Simulation summary

At the DFT (PBE) level, ordered Hf$_{0.5}$Zr$_{0.5}$N (P4/mmm) (+1.6% biaxial strain in the (001) plane, other dimensions held) (remark: without LO-TO splitting) shows a highest-frequency Γ mode without LO–TO splitting of 483 cm-1.
According to PBE+D3(BJ), Zn$_{2}$SbBr (R3m) (remark: without LO-TO splitting) has a highest-frequency Γ mode without LO–TO splitting of 224 cm-1.
At the MACE-MPA-0 (machine-learned potential) level, Ni$_{3}$IrTi$_{4}$ (P4/mmm) (remark: without LO-TO splitting) shows a highest-frequency Γ mode without LO–TO splitting of 285 cm-1.
According to rVV10, MoWS$_{2}$Te$_{2}$ (P-6m2) (-3% uniaxial strain along [1-100]) (remark: without LO-TO splitting) has a highest-frequency Γ mode without LO–TO splitting of 388 cm-1.
According to PET-OMat-S (machine-learned potential), B2 TiCo (remark: without LO-TO splitting) has a highest-frequency Γ mode without LO–TO splitting of 219 cm-1.
At the MACE-MPA-0+D3(BJ) (machine-learned potential) level, Ge$_{2}$CO$_{2}$ (I-4m2) (remark: without LO-TO splitting) shows a highest-frequency Γ mode without LO–TO splitting of 662 cm-1.
At the DFT (LDA) level, 2H-WSe$_{2}$ (+2% uniaxial strain along [11-20]) (remark: without LO-TO splitting) shows a highest-frequency Γ mode without LO–TO splitting of 308 cm-1. In experiments on unstrained WSe2 (P63/mmc), the highest zone-centre phonon is 310 cm⁻¹ (resonant Raman scattering).
According to SevenNet-l3i5 (machine-learned potential), Mo$_{2}$TiHfSi$_{8}$ (Pm) (remark: without LO-TO splitting) has a highest-frequency Γ mode without LO–TO splitting of 397 cm-1.